## Hg2AlGa3Se4Te4 [C2]
DFT (PBEsol) results
volume: 28.5 Å3/atom

## ZrCoGe [Pnma]
DFT (PBEsol) results
volume: 15.0 Å3/atom

## Zr2O [P-3m1]
DFT (PBEsol) results
volume: 15.7 Å3/atom

## Fe9Al2Ga [P-3m1]
DFT (r2SCAN) results
volume: 12.1 Å3/atom

## Fe3Co3Pt2Ni2 [P4mm]
DFT (PBEsol) results
volume: 11.7 Å3/atom

## VIr3 [P6_3/mmc]
DFT (r2SCAN) results
volume: 13.8 Å3/atom
expt.: VIr3 (Pm-3m): volume 13.85 Å³/atom (diffraction)

## LaPd4Sn6 [I-42m]
MACE-MPA-0 (machine-learned potential) results
volume: 23.4 Å3/atom

## NiAu4 [I4/m]
AM05 results
volume: 15.9 Å3/atom

## HfUN2 [P4/mmm]
HISS results
volume: 12.5 Å3/atom

## Zr6C3O2 [C2/m]
DFT (r2SCAN) results
volume: 13.8 Å3/atom

## HfZrTi2N4 [R-3m]
PET-OMat-S (machine-learned potential) results
volume: 10.8 Å3/atom

## Sc4Ni3Sn [C2/m]
MACE-MPA-0 (machine-learned potential) results
volume: 17.6 Å3/atom

## Mg4Ag3Ga [P4/mmm]
DFT (PBEsol) results
volume: 17.9 Å3/atom

## Ca4RhAg3 [R-3m]
DFT (PBEsol) results
volume: 22.8 Å3/atom

## LaPtGe3 [Fmm2]
DFT (PBEsol) results
volume: 19.9 Å3/atom

## Hf8In3GaC4 [Imm2]
DFT (PBEsol) results
volume: 16.9 Å3/atom

## Cu2Bi2HfO4Se2 [I4/mmm]
SevenNet-l3i5 (machine-learned potential) results
volume: 15.5 Å3/atom

## MnFeCo3Ni2Pd [P-1]
MACE-MPA-0 (machine-learned potential) results
volume: 12.0 Å3/atom

## Mn4Co8Al2SnSi [C2/m]
hybrid DFT (HSE06) results
remark: doubtful
volume: 13.0 Å3/atom

## Cs2PdH6 [Fm-3m]
PET-MAD-S 1.6 (machine-learned potential) results
volume: 20.1 Å3/atom

## Ag2MnCr2S6 [C2/m]
hybrid DFT (HSE06) results
volume: 20.9 Å3/atom

## UTcC2 [Pnma]
DFT (PBEsol) results
volume: 11.8 Å3/atom

## Hf4Bi7Sb [I-42m]
PET-MAD-S 1.6 (machine-learned potential) results
volume: 26.6 Å3/atom

## Ni4TiSi3 [Cmm2]
DFT (PBEsol) results
volume: 11.6 Å3/atom